hexagonal BaVS3 [P63/mmc]; DFT-PBE; density: 4.227 g/cm³; mean distance to the nearest neighbour: 2.574 Å; lattice constant a: 6.722 Å; lattice constant c: 5.712 Å; mean distance from the V site to its 6 nearest neighbours: 2.377 Å [lab value: density 4.28 g/cm³ (hexagonal, X-ray diffraction), a = 6.713, c = 5.615 Å (hexagonal, 300 K, synchrotron powder XRD)]
TaN [P6_3/mmc]; DFT-PBEsol; density: 15.28 g/cm³; mean distance to the nearest neighbour: 2.220 Å; lattice constant a: 2.889 Å; lattice constant c: 5.860 Å; mean distance from the Ta site to its 6 nearest neighbours: 2.220 Å [lab value: a = 3.048, c = 4.918 Å (diffraction); TaN (hexagonal): density 13.7 g/cm³ (298 K)]
SnO2 [P6_3mc]; r2SCAN+D3(BJ); density: 6.485 g/cm³; mean distance to the nearest neighbour: 2.094 Å; lattice constant a: 3.206 Å; lattice constant c: 8.670 Å; mean distance from the O site to its 3 nearest neighbours: 2.095 Å [lab value: SnO2 (cassiterite, P42/mnm): density 6.8 g/cm³ (natural mineral, specific gravity)]
cubic BaSnO3 [Pm-3m]; DFT-PBE; density: 6.869 g/cm³; mean distance to the nearest neighbour: 2.268 Å; lattice constant a: 4.189 Å; mean distance from the Sn site to its 6 nearest neighbours: 2.094 Å [lab value: density 7.24 g/cm³ (cubic, 298 K), a = 4.117 Å (cubic)]